DFT results

Task: estimate the r²SCAN result for orthorhombic Y2Cu5Bi (space group Pmm2).
Answer: ΔHf -0.3 eV/atom

When MoB (I41/amd) is measured, the formation enthalpy is -103.9 kJ/mol (powder, 298 K).
Q: What does r²SCAN give for cubic MoB (space group Fm-3m)?
A: The ΔHf is -0.2 eV/atom.

Q: What does optB86b-vdW give for Zn2InAlS5 (space group P3m1)?
A: The ΔHf is -0.8 eV/atom.

Q: What does r²SCAN give for triclinic KMoO2 (space group P-1)?
A: The ΔHf is -1.8 eV/atom.

Task: estimate the OFR2 result for hexagonal FeCo3 (space group P-6m2).
Answer: ΔHf 0.1 eV/atom

Task: estimate the r2SCAN+rVV10 result for Mn2Sc2S5 (space group R3m).
Answer: ΔHf -1.7 eV/atom

Task: estimate the r2SCAN+rVV10 result for monoclinic CrHfTiO7 (space group C2).
Answer: ΔHf -2.8 eV/atom

Task: estimate the r2SCAN+rVV10 result for orthorhombic FeInTe2 (space group Fdd2).
Answer: ΔHf -0.1 eV/atom

Q: What does r²SCAN give for tetragonal MgRu (space group P4/mmm) (no spin)?
A: The ΔHf is 0.2 eV/atom.

Q: What does r²SCAN give for ZnAlGeN3 (space group R-3m)?
A: The ΔHf is -0.5 eV/atom.

Q: What does r²SCAN give for rhombohedral W4Tc (space group R-3m)?
A: The ΔHf is 0.0 eV/atom.

Q: What does r²SCAN give for tetragonal Ni2CuC2 (space group P4/mbm)?
A: The ΔHf is 0.5 eV/atom.